First-principles data

Ga5Al2SbAs6 (R3m); PBEsol; density ρ 4.880 g/cm3; average nearest-neighbor distance 2.467 Å; lattice constant a 4.058 Å; cell parameter along the c axis 69.71 Å; mean Sb-site bond distance (CN = 4) 2.596 Å
CsYMn2O6 (P-6m2, No. 187); PBE; density ρ 5.365 g/cm3; average nearest-neighbor distance 2.092 Å; lattice constant a 5.601 Å; cell parameter along the c axis 4.872 Å; mean Cs-site bond distance (CN = 12) 2.911 Å
tungsten mononitride (P6_3mc, No. 186); PBEsol; density ρ 16.46 g/cm3; average nearest-neighbor distance 2.155 Å; lattice constant a 5.667 Å; cell parameter along the c axis 5.742 Å; mean W-site bond distance (CN = 6) 2.178 Å [experimental value: WN (hexagonal, P-6m2): density 15940 kg/m³]
AlB2-type tantalum diboride; PBE; density ρ 12.14 g/cm3; average nearest-neighbor distance 2.008 Å; lattice constant a 3.100 Å; cell parameter along the c axis 3.329 Å; mean Ta-site bond distance (CN = 12) 2.444 Å [experimental value: density 12.6 g/cm³ (298 K), a = 3.098, c = 3.241 Å (AlB2 type)]
Ti4O7Te (Pmm2, No. 25); PBEsol; density ρ 4.369 g/cm3; average nearest-neighbor distance 1.948 Å; lattice constant a 3.001 Å; b 3.759 Å; cell parameter along the c axis 14.52 Å; mean first-shell distance at the Ti site 2.058 Å
IrPdNiSi6 (Imm2); r2SCAN; density ρ 6.636 g/cm3; average nearest-neighbor distance 2.365 Å; lattice constant a 3.945 Å; b 5.607 Å; cell parameter along the c axis 11.90 Å; mean Ir-site bond distance (CN = 8) 2.459 Å
Nd2Se3 (P-3m1); PBEsol; density ρ 6.458 g/cm3; average nearest-neighbor distance 2.894 Å; lattice constant a 4.644 Å; cell parameter along the c axis 7.233 Å; mean first-shell distance at the Se site 2.994 Å [experimental value: Nd2Se3 (I-43d): density 6.67 g/cm³]
Be12Mn (I4/mmm); PBE; density ρ 2.538 g/cm3; average nearest-neighbor distance 2.143 Å; lattice constant a 7.192 Å; cell parameter along the c axis 4.127 Å; mean Mn-site bond distance (CN = 20) 2.619 Å [experimental value: density 2.403 g/cm³ (X-ray density), a = 7.276, c = 4.256 Å (ThMn12 type)]
La2YTiO6 (P3m1, No. 156); PBE; density ρ 6.003 g/cm3; average nearest-neighbor distance 2.276 Å; lattice constant a 3.795 Å; cell parameter along the c axis 11.32 Å; mean Ti-site bond distance (CN = 4) 2.160 Å
barium iron tantalate (P4/mmm, No. 123); PBE (remark: not the ground state); density ρ 7.332 g/cm3; average nearest-neighbor distance 2.159 Å; lattice constant a 4.028 Å; cell parameter along the c axis 8.480 Å; mean Fe-site bond distance (CN = 6) 2.096 Å
gadolinium orthoniobate (I4_1/amd, No. 141); PBEsol; density ρ 5.875 g/cm3; average nearest-neighbor distance 1.920 Å; lattice constant a 7.310 Å; cell parameter along the c axis 6.647 Å; mean Gd-site bond distance (CN = 8) 2.421 Å
CsCl-type RhMg (Pm-3m); PBE; density ρ 6.953 g/cm3; average nearest-neighbor distance 2.702 Å; lattice constant a 3.120 Å; mean Mg-site bond distance (CN = 8) 2.702 Å [experimental value: a = 3.099 Å (X-ray powder diffraction)]
Ga4NP2As (R3m, No. 160); PBE; density ρ 4.643 g/cm3; average nearest-neighbor distance 2.248 Å; lattice constant a 3.785 Å; cell parameter along the c axis 37.16 Å; mean first-shell distance at the Ga site 2.318 Å
ordered AlSb0.25P0.75 (P-43m, No. 215); PBEsol; density ρ 2.983 g/cm3; average nearest-neighbor distance 2.424 Å; lattice constant a 5.642 Å; mean Sb-site bond distance (CN = 4) 2.575 Å
AuCrS2 (R-3m, No. 166); PBEsol (remark: not the ground state); density ρ 7.912 g/cm3; average nearest-neighbor distance 2.477 Å; lattice constant a 3.417 Å; cell parameter along the c axis 19.50 Å; mean Au-site bond distance (CN = 6) 2.740 Å [experimental value: a = 3.502, c = 21.531 Å (powder X-ray diffraction)]
HfVSi2 (Pmmm); PBE; density ρ 7.728 g/cm3; average nearest-neighbor distance 2.632 Å; lattice constant a 3.595 Å; b 3.845 Å; cell parameter along the c axis 4.440 Å; mean Hf-site bond distance (CN = 12) 2.808 Å
rhodochrosite (manganous carbonate), magnetic moments reversed on every other (10-10) plane; PBE; density ρ 3.608 g/cm3; average nearest-neighbor distance 1.480 Å [experimental value: MnCO3 (hexagonal, R-3c): density 3.7 g/cm³ (298 K)]
lithium selenate (Cmcm, No. 63); PBEsol; density ρ 3.427 g/cm3; average nearest-neighbor distance 1.761 Å; lattice constant a 5.716 Å; b 8.552 Å; cell parameter along the c axis 6.220 Å
V3Fe (Fm-3m, No. 225); PBEsol; density ρ 7.273 g/cm3; average nearest-neighbor distance 2.492 Å; lattice constant a 5.755 Å; mean Fe-site bond distance (CN = 8) 2.492 Å
PbCdSe2 (P-6m2, No. 187); rev-vdW-DF2; density ρ 5.687 g/cm3; average nearest-neighbor distance 2.726 Å; lattice constant a 4.319 Å; cell parameter along the c axis 17.26 Å; mean Cd-site bond distance (CN = 3) 2.588 Å
MnCd2Al (Fm-3m, No. 225); PBEsol; density ρ 7.347 g/cm3
orthorhombic ZnSiN2 (Pna21); PBEsol; density ρ 4.918 g/cm3; average nearest-neighbor distance 1.814 Å; lattice constant a 5.237 Å; b 6.235 Å; cell parameter along the c axis 5.024 Å; mean Zn-site bond distance (CN = 4) 2.033 Å [experimental value: a = 5.246, b = 6.28, c = 5.022 Å (powder XRD, on the paper's own axes)]
Mg2Ge2N3Cl3 (R3); r2SCAN; density ρ 3.751 g/cm3; average nearest-neighbor distance 2.098 Å; lattice constant a 5.506 Å; cell parameter along the c axis 17.31 Å; mean first-shell distance at the Mg site 2.315 Å
LaLuSc2O6 (Pm); r2SCAN; density ρ 6.377 g/cm3; average nearest-neighbor distance 2.128 Å; lattice constant a 5.806 Å; b 3.571 Å; cell parameter along the c axis 6.277 Å; lattice angle β of the conventional cell 90.99 deg
NaScZr2O6 (Amm2, No. 38); PBE; density ρ 4.032 g/cm3; average nearest-neighbor distance 2.039 Å; lattice constant a 8.205 Å; b 5.685 Å; cell parameter along the c axis 6.116 Å; mean Sc-site bond distance (CN = 5) 2.161 Å
NbSTe (P-6m2, No. 187); PBE+D3(BJ); density ρ 6.497 g/cm3; average nearest-neighbor distance 2.639 Å; lattice constant a 3.394 Å; cell parameter along the c axis 12.94 Å; mean Nb-site bond distance (CN = 6) 2.639 Å
MnPd2Cu (Fm-3m); PBEsol; density ρ 10.11 g/cm3; average nearest-neighbor distance 2.604 Å; lattice constant a 6.015 Å; mean Cu-site bond distance (CN = 8) 2.604 Å
Zr3Si3N8 (Pm, No. 6); PBE; density ρ 4.034 g/cm3; average nearest-neighbor distance 1.833 Å; lattice constant a 8.208 Å; b 3.176 Å; cell parameter along the c axis 8.315 Å; lattice angle β of the conventional cell 116.8 deg
indium monoarsenide (P4/nmm, No. 129); PBE+D3(BJ); density ρ 6.723 g/cm3; average nearest-neighbor distance 2.799 Å; lattice constant a 4.599 Å; cell parameter along the c axis 4.431 Å; mean As-site bond distance (CN = 4) 2.799 Å [experimental value: InAs (F-43m): density 5.67 g/cm³]
InSbTe3 (R3m); PBE+D3(BJ); density ρ 6.680 g/cm3; average nearest-neighbor distance 2.985 Å; lattice constant a 4.276 Å; cell parameter along the c axis 29.16 Å; mean In-site bond distance (CN = 6) 3.010 Å
PtNi5Si3 (Amm2, No. 38), (001) in-plane biaxial strain of +2.4%; PBEsol; density ρ 8.947 g/cm3; average nearest-neighbor distance 2.286 Å; strain component in the direction normal to (001) -2.672 %
LaSm (R-3m, No. 166); PBE; density ρ 6.458 g/cm3; average nearest-neighbor distance 3.735 Å; lattice constant a 3.735 Å; cell parameter along the c axis 18.47 Å; mean La-site bond distance (CN = 12) 3.747 Å